{"formula": "hexagonal InGaO3", "sg": "#194", "xc": "PBEsol", "hole mass (harmonic mean over directions) [m_e]": 1.549}
{"formula": "ordered Ge0.2Sn0.8", "sg": "#166", "case": "+1.2% uniaxial strain along [010]", "xc": "PBEsol", "density of states within about 0.2 eV of the Fermi level [states/eV per atom]": 0.083}
{"formula": "Mg2ScTa", "sg": "#25", "xc": "PBEsol", "computed band gap [eV]": 0.0}
{"formula": "Co3PdSi8", "sg": "Cmmm", "xc": "PBEsol", "formation energy [eV per atom]": -0.5}
{"formula": "NiAl2", "sg": "#71", "case": "+2.4% shear strain between [010] and [001]", "xc": "PBE", "mean distance to the nearest neighbour [Å]": 2.543, "shortest distance from Ni to its first shell of neighbours [Å]": 2.559, "longest distance from Ni to its first shell of neighbours [Å]": 2.730}
{"formula": "NiPd", "sg": "#129", "xc": "EAM (force field)", "shear modulus (Hill average) [GPa]": 51.32, "Young's modulus (Hill average) [GPa]": 139.0, "elastic constant C11 [GPa]": 241.5, "elastic constant C12 [GPa]": 96.80, "elastic constant C13 [GPa]": 142.5, "elastic constant C33 [GPa]": 187.4}
{"formula": "wurtzite InAs", "sg": "#186", "case": "+1% biaxial strain in the (0001) plane", "xc": "GFN1-xTB (tight binding)", "energy relative to the unstrained cell [meV/atom]": 1.545, "mean in-plane stress, positive in tension [GPa]": 0.888}
{"formula": "MgCu3S2Se2", "sg": "#156", "xc": "PET-MAD-S 1.6 (machine-learned potential)", "volume [Å³ per atom]": 20}
{"formula": "cubic double perovskite Ba2YNbO6", "case": "-3% uniaxial strain along [111]", "xc": "PBEsol", "remark": "without LO-TO splitting", "highest zone-center phonon frequency [cm⁻¹]": 817, "experimental value": "unstrained Ba2YNbO6 (Fm-3m): highest zone-centre phonon 806 cm⁻¹ (powder, Raman)"}
{"formula": "ordered Ga0.75Al0.25", "sg": "#123", "xc": "SCAN", "remark": "doubtful", "mean Fermi velocity [10⁵ m/s]": 13.07}
{"formula": "SrGeO3", "sg": "#155", "case": "at 5 GPa", "xc": "rigid-ion Morse (force field)", "volume [Å³ per atom]": 12, "experimental value": "SrGeO3 (C2/c) at ambient pressure: volume 15.91 Å³/atom (293 K, diffraction)"}
{"formula": "ordered In0.25Ga0.75Se0.75S0.25", "sg": "#156", "case": "-1.6% biaxial strain in the (0001) plane", "xc": "LDA", "volume [Å³ per atom]": 23}
{"formula": "SbBPAs", "sg": "#160", "xc": "PET-MAD-S 1.6 (machine-learned potential)", "volume [Å³ per atom]": 19}
{"formula": "In2O3", "sg": "#152", "case": "+0.5% biaxial strain in the (11-20) plane", "xc": "PBEsol", "remark": "doubtful: the gap is so narrow that the bands may be inverted", "hole mass (harmonic mean over directions) [m_e]": 1.981}
{"formula": "TlNa2AgO2", "sg": "#107", "xc": "PBE", "volume [Å³ per atom]": 19}
{"formula": "Ba2ZrTiO6", "sg": "Pmm2", "case": "+1.6% uniaxial strain along [100]", "xc": "PBEsol", "volume [Å³ per atom]": 14}